r2SCAN run on CsCuThSe3 [Cmcm, no. 63] finished: ρ_calc = 5.93 g cm⁻³, E_hull (compound itself excluded from the hull) = -93 meV per atom, E_coh = 4.59 eV/atom
r2SCAN run on Cs3CuCoO5 [P1, no. 1] finished: magnetic moment = 0.00 μB/atom
HSE06 run on CsRbZrI6 [F-43m, no. 216] finished: calculated band gap = 2.57 eV
r2SCAN run on Rb5TlO4 [Pmmn, no. 59] finished: first-step weight loss due to O2 release = 2.3 %
r2SCAN+U+rVV10 run on Sr2Fe2O5 [Ima2, no. 46] finished: atomic volume = 13.5 Å^3/atom; vs experimental value: volume = 13.57 Å³/atom (diffraction)
r2SCAN run on Rb2Pt3Se4 [Fmmm, no. 69] finished: ε_∞ (r2SCAN) = 6.50
r2SCAN+rVV10 run on NaNbV2O8 [P21] finished: shear modulus G = 36 GPa, Young's modulus E = 87 GPa
r2SCANh run on Rb2Sr2Te2O9 [P-3m1] finished: formation enthalpy = -1.90 eV/atom
r2SCAN run on Na2OsTaO6 [P21/c, no. 14] finished: E_hull (compound itself excluded from the hull) = 4 meV per atom
r2SCAN run on B19 TiPt [Pmma, no. 51] finished: atomic volume = 15.4 Å^3/atom; vs experimental value: TiPt (Pm-3m): volume = 16.26 Å³/atom (diffraction)
r2SCAN run on RuIrCu2Zn4 [Amm2, no. 38] finished: magnetic moment = 0.00 μB/atom
PBE run on Rb2LuBr4Cl [Cmcm, no. 63] finished: ρ_calc = 3.63 g cm⁻³, E_hull (compound itself excluded from the hull) = -4 meV per atom, E_coh = 3.49 eV/atom
r2SCAN run on LiAlCr2N4 [Pnnm, no. 58] finished: calculated band gap = 0.32 eV
r2SCAN+U run on thortveitite-type Mn2P2O7 finished: maximum local magnetic moment = 4.26 Bohr magnetons, magnetisation μ_0M = 0.00 T, min(E_non-FM) − E_FM = -3 meV per magnetic atom
r2SCAN run on LuAgSn [P-62m, no. 189] finished: magnetic moment = 0.00 μB/atom
r2SCAN run on NiPd2 [R-3m] finished: formation enthalpy = -0.01 eV/atom
PBEsol run on Ag4Cl5F3 [Pm] (remark: the magnetic order is undecided) finished: magnetic moment = 0.00 μB/atom
PBE run on CsSrVO4 [Cmcm, no. 63] finished: ρ_calc = 4.25 g cm⁻³, E_coh = 5.46 eV/atom
r2SCAN+U run on Zr2MoO4(PO4)2 [C2/c, no. 15] finished: magnetic moment = 0.00 μB/atom
r2SCAN+rVV10 run on CsPbInSe3 [Cmcm, no. 63] finished: magnetic moment = 0.00 μB/atom
HSEsol run on CdGaAlS4 [P222, no. 16] finished: formation enthalpy = -0.95 eV/atom
r2SCAN run on KNa2Bi [Fm-3m, no. 225] finished: formation enthalpy = -0.53 eV/atom
PBE run on rosiaite-type CaSb2O6 finished: ρ_calc = 5.03 g cm⁻³, E_coh = 4.74 eV/atom
r2SCAN run on CaB2O4 [Pna21, no. 33] finished: ρ_calc = 3.36 g cm⁻³, E_coh = 6.60 eV/atom; vs experimental value: density = 3.052 g/cm³ (III, high-pressure form made at 15-25 kbar)